HfFe₈Si₄ (Immm, No. 71)
functional: DFT (r2SCAN)
mean atomic volume: 12.4 Å³ per atom

In₃₁MoSe₄₀S₈ (P1, No. 1)
functional: r2SCAN+rVV10
mean atomic volume: 25.1 Å³ per atom

Y2BiO2 (Amm2)
functional: DFT (r2SCAN)
mean atomic volume: 21.4 Å³ per atom

CoSn2 (I4/mcm)
functional: DFT (r2SCAN)
mean atomic volume: 18.2 Å³ per atom
measured: volume 18.42 Å³/atom (diffraction)

Ti8P9 (P63/mmc)
functional: DFT (r2SCAN)
mean atomic volume: 15.8 Å³ per atom

wolframite-type MgWO₄
functional: r2SCAN+U
mean atomic volume: 10.9 Å³ per atom
measured: volume 11.00 Å³/atom (diffraction)

ordered Hf₂.₅Zr₀.₅S₄ (Pm, No. 6)
functional: DFT (r2SCAN)
mean atomic volume: 19.5 Å³ per atom

AgAl₅Se₅S₃ (P-43m, No. 215)
functional: hybrid DFT (HSE06)
mean atomic volume: 20.6 Å³ per atom

ReOsB₃ (P6₃mc, No. 186)
functional: DFT (r2SCAN)
mean atomic volume: 9.6 Å³ per atom

Mg₃Zn₅Mo₈O₃₁(O₂) (Pm, No. 6)
functional: DFT (r2SCAN)
mean atomic volume: 13.2 Å³ per atom

Ti3GaN (Pm-3m)
functional: DFT (r2SCAN)
mean atomic volume: 13.7 Å³ per atom

Eu4Hf13N21 (C2/m)
functional: DFT-PBEsol
mean atomic volume: 12.5 Å³ per atom

PbBiO₂Cl (Cmcm, No. 63)
functional: DFT (r2SCAN)
mean atomic volume: 19.7 Å³ per atom
measured: volume 19.49 Å³/atom (diffraction)

Ru2TiAl (P4/mmm)
functional: DFT (r2SCAN)
mean atomic volume: 13.8 Å³ per atom

ScPtP (Pnma, No. 62)
functional: DFT (r2SCAN)
mean atomic volume: 15.8 Å³ per atom

Pb₃Zr₁₂O₁₀ (Fm-3m, No. 225)
functional: DFT (r2SCAN)
mean atomic volume: 15.6 Å³ per atom

Sc₂Hf₃MoN₆ (C2/m, No. 12)
functional: DFT (r2SCAN)
mean atomic volume: 11.2 Å³ per atom

Pb₃V₂O₉ (P2₁/m, No. 11)
functional: r2SCAN+U
mean atomic volume: 15.2 Å³ per atom

Ba₅YO₆ (C2/m, No. 12)
functional: r2SCAN+rVV10
mean atomic volume: 19.3 Å³ per atom

CuVMoTeO₈ (P-1, No. 2)
functional: DFT (r2SCAN)
mean atomic volume: 14.6 Å³ per atom

MnFe3Co2Si2 (R3m)
functional: DFT (r2SCAN)
mean atomic volume: 10.7 Å³ per atom

Hf₉PdZn₃Pb (Cmcm, No. 63)
functional: DFT (r2SCAN)
mean atomic volume: 20.4 Å³ per atom

Ca₃FeAlSi₃O₁₂ (Ia-3, No. 206)
functional: r2SCAN+U
mean atomic volume: 10.7 Å³ per atom

Zr₂CO (R-3m, No. 166)
functional: DFT (r2SCAN)
mean atomic volume: 12.6 Å³ per atom

LaCo (Cmcm, No. 63)
functional: DFT (r2SCAN)
mean atomic volume: 25.2 Å³ per atom

Pb3Ru4O13 (Pmma)
functional: DFT (r2SCAN)
mean atomic volume: 13.3 Å³ per atom

Ti₄Ta₃Tc₉ (Pm-3m, No. 221), spin polarization neglected
functional: DFT (r2SCAN)
mean atomic volume: 15.2 Å³ per atom

AsO (P3m1, No. 156)
functional: r2SCAN+rVV10
mean atomic volume: 22.5 Å³ per atom

MgNiSc2Te4 (Fd-3m)
functional: r2SCAN+rVV10
mean atomic volume: 28.7 Å³ per atom

La₃Ga₃Mo₂O₁₂ (P1, No. 1)
functional: DFT (r2SCAN)
mean atomic volume: 12.3 Å³ per atom

Ba₂SrUO₆ (P2₁/c, No. 14)
functional: hybrid DFT (HSE06)
mean atomic volume: 17.3 Å³ per atom

Y₁₃HfGe₇Se₇ (P-1, No. 2)
functional: hybrid DFT (HSE06)
mean atomic volume: 24.3 Å³ per atom